Formula; Symmetry; System; Theory; Remark; Result; measured
Y3Sc3IrSi2; P-62m; -; r2SCAN meta-GGA; -; Curie–Weiss θ 75 K; -
FeRu2(CO)6Cl6·2H2O; P21/c; -; r2SCAN+U+rVV10; -; volume per atom 16.7 Å³ per atom; volume = 17.20 Å³/atom (120 K, diffraction)
Y3Cu7Al2; R-3m; -; r2SCAN meta-GGA; metallic, and in good metals electrons carry most of the heat; "ratio of bulk modulus to shear modulus 2.52; vl 4.92 km s⁻¹; transverse elastic wave velocity vt 2.51 km s⁻¹; average sound velocity 2.81 km s⁻¹; Debye temp. 331 K; minimal lattice thermal conductivity (k_min) 0.86 W/(m·K)"; -
CaY2Ga2; P4/mbm; -; r2SCAN meta-GGA; -; "magnetization 0.078 T; spin polarization at the Fermi level 6 %"; -
PbErInCl6; P-31c; -; r2SCAN+rVV10; -; "EFG Vzz (Cl) -4.98 ×10²¹ V/m²; EFG asymmetry parameter η at the Cl site 0.25; abs(CQ) for Cl 9.83 MHz; highest nuclear quadrupole resonance frequency of chlorine 4.97 MHz"; -
Ca3IrIn3Sn2; P-62m; 119Sn Mössbauer spectroscopy; r2SCAN meta-GGA; -; "Sn isomer shift relative to CaSnO3 or SnO2 1.99 mm/s; Sn quadrupole splitting 1.75 mm/s; EFG Vzz (Sn) -21.1 ×10²¹ V/m²; EFG asymmetry parameter η at the Sn site 0.00"; -
Sc4CN; P2/m; -; r2SCAN meta-GGA; -; "elastic constant C44 88.0 GPa; elastic constant C55 17.5 GPa; elastic constant C66 17.6 GPa; elastic constant C15 -0.3 GPa; elastic constant C25 -10.5 GPa; elastic constant C35 10.3 GPa"; -
Y4Ga2Si5; P2/m; -; r2SCAN meta-GGA; -; "yttrium 4d occupation number per atom 2.2; centre of gravity of the occupied Y 4d states with respect to the Fermi energy -2.46 eV; gallium 4s occupation number per atom 1.0; centre of gravity of the occupied Ga 4s states with respect to the Fermi energy -7.69 eV; gallium 4p occupation number per atom 2.3; centre of gravity of the occupied Ga 4p states with respect to the Fermi energy -3.45 eV"; -
Y3RhIr2Ga2Sn; Amm2; -; r2SCAN meta-GGA; -; computed E_gap with SO coupling 0.00 eV; -
K2GeTeO6; R3; -; r2SCAN+SOC; -; "valence-band spin splitting 6 meV; energy separation of the spin-split conduction bands 0.00 meV"; -
BaSrCa2Zn; P4/mmm; -; r2SCAN meta-GGA; -; "T_vis of a 10 nm film 51 %; hyperbolic bandwidth 0.00 eV; mean imaginary part of the interband dielectric function from 800 to 2500 nm 28"; -
ZrNi4Zn; F-43m; -; r2SCAN meta-GGA; -; "mean atoms-in-molecules (AIM) basin volume for Zr 12.9 Å^3; mean atoms-in-molecules (AIM) basin volume for Ni 12.4 Å^3; mean atoms-in-molecules (AIM) basin volume for Zn 13.0 Å^3"; -